DFT results

- VTaO4 (I41md): r2SCAN+U atomic volume 11.1 Å³ per atom
- GaPO4 (Cmmm): r2SCAN atomic volume 8.6 Å³ per atom; vs experiment: GaPO4 (P3121): volume 12.74 Å³/atom (293 K, diffraction)
- Cu2KCl4F (P21/m): r2SCAN atomic volume 21.4 Å³ per atom
- WZrC2 (P4/mmm): r2SCAN atomic volume 11.5 Å³ per atom
- PdReP2 (P21/m): r2SCAN+rVV10 atomic volume 14.7 Å³ per atom
- NbInO3 (P21/c): r2SCAN atomic volume 14.8 Å³ per atom
- CaLuCo2C2 (P-4m2): r2SCAN atomic volume 15.2 Å³ per atom
- In2MgSr2N4 (P4/mmm): r2SCAN atomic volume 21.5 Å³ per atom
- SnCo3Fe2 (C2/m): r2SCAN atomic volume 12.8 Å³ per atom
- Co4LuGe2 (P42/mnm): r2SCAN atomic volume 13.8 Å³ per atom
- high-temperature barium metasilicate: r2SCAN atomic volume 16.1 Å³ per atom
- barium titanium borate (BaTi(BO3)2) (R-3): r2SCAN+rVV10 atomic volume 11.9 Å³ per atom
- Nb8C (C2/m), no spin: r2SCAN atomic volume 16.7 Å³ per atom
- MgSm2O4 (Pbam): r2SCANh atomic volume 13.1 Å³ per atom
- beta-Sn (I41/amd): r2SCAN atomic volume 27.6 Å³ per atom; vs experiment: volume 27.05 Å³/atom (diffraction)
- TiTa2O7 (P-1): r2SCAN+rVV10 atomic volume 11.4 Å³ per atom
- Mn4NH3 (Pm-3m): r2SCAN atomic volume 8.0 Å³ per atom
- Bi2SnBe (P3m1): r2SCAN+rVV10 atomic volume 28.4 Å³ per atom
- Mn7C (P4/mmm): r2SCAN atomic volume 13.4 Å³ per atom
- lead phosphate (Pb3(PO4)2) (C2/c): r2SCANh atomic volume 15.2 Å³ per atom; vs experiment: volume 15.05 Å³/atom (diffraction)
- WP2Se7 (C2): r2SCAN+rVV10 atomic volume 26.8 Å³ per atom
- LiSc2VN4 (P-1), no spin: r2SCAN atomic volume 10.4 Å³ per atom
- ScSbF6 (Pna21): r2SCAN+rVV10 atomic volume 15.0 Å³ per atom
- Be2BO6N (C2): r2SCAN+rVV10 atomic volume 10.1 Å³ per atom